Simulation summary

crystal, symmetry, system, method, remark, result, experiment
HfScB₂, No. 26, -, DFT-PBEsol, -, enthalpy of formation -0.6 eV atom⁻¹, -
β-tridymite silicon dioxide, -, -3% (112̄0) biaxial strain, DFT-PBE, doubtful, hole effective mass (harmonic mean over directions) 1.478 m_0; total energy per atom referenced to zero strain 21.68 meV atom⁻¹, -
Sc₂InN₃, No. 164, -, DFT-PBE, -, atomic volume 12 Å³ per atom, -
AlGaSb2, P3m1, -, DFT (LDA), doubtful: the gap is so narrow that the bands may be inverted, electron effective mass 0.04 m_0, -
GaAlPAs, No. 156, -0.5% (0001) biaxial strain, PET-OMat-S (machine-learned potential), -, total energy per atom referenced to zero strain 0.586 meV atom⁻¹; direction-averaged in-plane stress σip (positive for tension) -0.853 GPa, -
CSi₂, No. 119, -, DFT-PBEsol, -, bulk modulus 156 GPa, -
cubic perovskite strontium cobaltite, -, FM state, DFT-PBEsol, -, density of states N(E) averaged over approximately EF ± 0.4 eV 0.694 states/eV per atom; spin polarization near the Fermi level -71.47 %; highest spin moment of any atom 1.843 μB, "SrCoO3 (cubic perovskite, Pm-3m): ordered moment 2.1 μB (polycrystal, for Co, electrochemical synthesis)"
In₅Ga₃Se₆S₂, No. 156, -0.8% uniaxial strain parallel to [0001], PBE+D3(BJ), -, lattice parameter a 3.895 Å; c-axis length 32.42 Å; density 5.151 g cm⁻³; mean nearest-neighbour distance 2.554 Å; shortest bond length from Ga to its first coordination sphere 2.447 Å; d_max from Ga to its first coordination shell 2.619 Å, -
InGa₂As₂P, No. 156, -, GFN1-xTB (tight binding), -, atomic volume 24 Å³ per atom, -
Mn₂Rh₃Ni₃, No. 115, -, MACE-MPA-0 (machine-learned potential), -, bulk modulus 194 GPa, -
TiSnS₄, No. 74, +1.5% (100) biaxial strain, DFT-PBE, -, atomic volume 23 Å³ per atom, -
Pr₂SnAu₂, No. 127, -, PET-OMat-S (machine-learned potential), without LO-TO splitting, highest-frequency Γ mode without LO–TO splitting 135 1/cm, -
Rb₂Cs₂Se₃S₃, No. 8, -, PBE+D3(BJ), doubtful, hole effective mass (harmonic mean over directions) 2.957 m_0, -
PbSn, I-4m2, at 4 GPa, DFT-PBE, -, theoretical energy gap 0.0 eV, -
4H-silicon carbide, -, "uniaxial strain ∥ [11̄00]: +2.4%, transverse dimensions constant", DFT-PBEsol, -, lowest ω_opt(Γ) (< 0 if imaginary) 186.7 1/cm; one-third of the trace of the high-frequency dielectric tensor 7.264, "unstrained SiC (4-layer polytype, P63mc): electronic permittivity 6.78 (along c, fit to measured refractive indices)"
Sc₄N₃F₃, No. 5, +1% uniaxial strain parallel to [100], DFT-PBEsol, -, d_max from N to its first coordination shell 2.266 Å; average lateral strain -0.478 %, -
MgZn₇O₈, No. 6, -1% uniaxial strain parallel to [001], PET-OMAD-S+D3(BJ) (machine-learned potential), -, atomic volume 12 Å³ per atom, -
Y₂ZnO₄, No. 160, -, MACE-MPA-0 (machine-learned potential), -, bulk modulus 122 GPa, -
Ag₅NS₄Cl₂, No. 38, -, DFT-PBE, -, enthalpy of formation 0.0 eV atom⁻¹, -
HfZrNbN₃, No. 164, "33% unlike-species pairs, P3̄m1 ordering", PET-OMat-S (machine-learned potential), -, Voigt–Reuss–Hill shear modulus 123.8 GPa; modulus of elasticity (Hill average) 319.8 GPa; highest phonon frequency at q = 0 for the cell used in the calculation 527.5 1/cm; ΔE vs. P3m1 order -3.753 meV atom⁻¹; VRH Poisson's ratio 0.291; vL (polycrystal) 6.600 km s⁻¹, -
ScInAl2N4, P3m1, -, PBEsol0, -, theoretical energy gap 3.5 eV, -
Mn₂AuAl, No. 47, -0.75% (001) biaxial strain, DFT-PBEsol, -, atomic volume 14 Å³ per atom, -
Sc₂BiAl₃O₉, No. 65, lattice fixed to that of Sc₂YAl₃O₉, DFT-PBE, -, mean nearest-neighbour distance 1.927 Å; avg. NN distance at the Bi site (20 neighbors) 2.869 Å, -
NaInSe₂, No. 166, -, revPBE+D3(BJ), -, atomic volume 24 Å³ per atom, volume 23.79 Å³/atom (diffraction)